Computed values

- PtFeBaP2 (F222): LDA+SOC magnetic moment 0.00 μB per atom
- ZrIn6 (Fm-3m): PET-MAD-S 1.6 (machine-learned potential) lowest optical phonon at the zone centre (negative if imaginary) 21.37 cm⁻¹
- GaV3C (Cmcm): GGA-PBEsol (remark: doubtful: two programs disagree under PBEsol) reflectance at 589 nm 49.23 %, extinction coefficient at 589 nm 2.740, extinction coefficient at 193 nm 2.268
- UReB3 (P63/mmc): r²SCAN lattice constant a 5.061 Å, lattice constant c 5.097 Å, density 13.41 g/cm³, mean distance to the nearest neighbour 2.011 Å, shortest distance from B to its first shell of neighbours 1.724 Å, longest distance from B to its first shell of neighbours 1.724 Å; vs experiment: a = 5.083, c = 5.095 Å (diffraction)
- Be4CdS2Se3 (Imm2): HSE calculated band gap 3.15 eV
- HfCd4SiO8 (P2/m): LAK hole mass (harmonic mean over directions) 2.670 m_e
- indium bismuthide (P4/nmm), under biaxial strain of +4.5% in the (100) plane: MACE-MPA-0 (machine-learned potential) volume 33.4 Å³ per atom; vs experiment: unstrained InBi (P4/nmm): volume 29.88 Å³/atom (diffraction)
- rock-salt neptunium monotelluride: GGA-PBEsol elastic constant C12 0.63 GPa, elastic constant C44 9.70 GPa, largest spin moment on one atom 4.071 μB, Poisson's ratio (Hill average) 0.305
- Ga5FeU (P4/mmm): PET-OMat-S (machine-learned potential) volume 17.4 Å³ per atom
- CoRh2 (Cm), parallel spin configuration: GGA-PBEsol magnetic moment 0.84 μB per atom
- CuGeSiP3 (Cm): r²SCAN formation energy -0.15 eV per atom
- Ag6Ni (R-3m): LDA density of states within about 0.2 eV of the Fermi level 0.391 states/eV per atom
- CoMnVGe (P4mm): MACE-MPA-0 (machine-learned potential) lowest optical phonon at the zone centre (negative if imaginary) 136.2 cm⁻¹
- lithium nitride (Pm-3m): HSE onset of strong absorption (10 per μm) 3.330 eV, reflectance at 589 nm 14.12 %, refractive index at 589 nm 2.204, extinction coefficient at 589 nm 0.000, refractive index at 193 nm 1.491, extinction coefficient at 193 nm 0.845; vs experiment: Li3N (P6/mmm): refractive index 2.12 (at 589 nm, only one index listed)
- SrSnO3 (Imma), +1% biaxial strain in the (100) plane: r²SCAN volume 13.5 Å³ per atom; vs experiment: unstrained SrSnO3 (Pnma): volume 13.13 Å³/atom (diffraction)
- Sn8Ni7Cu (P-3m1): r²SCAN density of states within about 0.4 eV of the Fermi level 0.452 states/eV per atom, shear modulus (Hill average) 55.30 GPa, Young's modulus (Hill average) 144.0 GPa, elastic constant C11 173.8 GPa, elastic constant C12 102.0 GPa, elastic constant C13 84.00 GPa